PET-OMat (a learned potential that was trained on PBE), at its own relaxed structure and not DFT's predicts that dimolybdenum carbide (space group Pbcn, No. 60) has a volume of 12.5 Å³/atom.
r2SCAN+D4 predicts that monoclinic neodymium dititanate (space group P2_1, No. 4) has a static permittivity of 36.1. Experiment gives it a static permittivity of 36 (ceramic, microwave).
r2SCAN0 gives Lu5Si3 (space group P63/mcm) a lattice constant a of 8.215 Å and a lattice constant c of 6.161 Å. Experiment gives it a = 8.21 Å.
revTPSS predicts that C15 NdPt2 has an energy of formation of -1.01 eV/atom. When it is measured, the formation enthalpy is -293.8 kJ/mol (powder, direct synthesis calorimetry).
optB86b-vdW gives delta-NbNi3 a volume of 12.1 Å³/atom. Experimentally, NbNi3 (Pmmn) has a volume of 12.32 Å³/atom (diffraction).
BLYP gives thortveitite-type manganese(II) pyrophosphate an energy of formation of -2.00 eV/atom.
MS2 gives rock-salt CrN (space group Fm-3m) an energy of formation of -0.83 eV/atom. Experiment gives CrN (Fm-3m) a formation enthalpy of -123.1 kJ/mol (298 K).
vdW-DF-cx gives GdC2 (space group I4/mmm) (remark: in its own antiferromagnetic order) a net moment of 0.00 μB/atom.
r2SCAN predicts that beta-silicon carbide has a transverse speed of sound of 7.96 km/s and a Debye temperature of 1185 K. Experimentally, it has a Debye temperature of 1200 K (3C, quoted as acoustic-phonon Debye temperature, approximate). Experimentally, SiC (phase not stated) has a transverse speed of sound of 7.5 km/s (ceramic, 298 K, hot-pressed).
HSE06+D3 gives Ca2ZnSi2O7 (space group P-42_1m, No. 113) a volume of 12.4 Å³/atom. As measured, it has a volume of 12.80 Å³/atom (diffraction).
rev-vdW-DF2 gives alpha-gallium(II) telluride a longitudinal speed of sound of 2.82 km/s, a transverse speed of sound of 1.65 km/s and a Debye temperature of 166 K. In the lab, it shows a Debye temperature of 158 K (monoclinic).
PBE gives strontium hydroxide (space group Pnma, No. 62) a volume of 12.1 Å³/atom.
r2SCAN0 gives B2 GdRh a volume of 20.8 Å³/atom. Measurements on it find a volume of 20.27 Å³/atom (diffraction).
HSEsol gives silver(I) tungstate (space group Pnn2, No. 34) a calculated least direct gap of 3.38 eV. Experiment gives Ag2WO4 (Pnn2) an optical gap of 3.22 eV (at an unstated temperature, on a commercial sample).
r2SCAN-L predicts that Hg3Se2Br2 (space group C2/m, No. 12) has a lattice constant a of 17.901 Å, a lattice constant b of 9.545 Å, a lattice constant c of 9.974 Å and a cell angle β of 90.69 degrees. When it is measured, a = 17.529, b = 9.408, c = 9.775 Å (on the paper's own axes).
PBE+D3 gives KEuGeS4 (space group P21) (remark: the same as without the splitting, since it is a metal in PBE+D3) a highest phonon at Γ with LO-TO splitting of 400 cm⁻¹.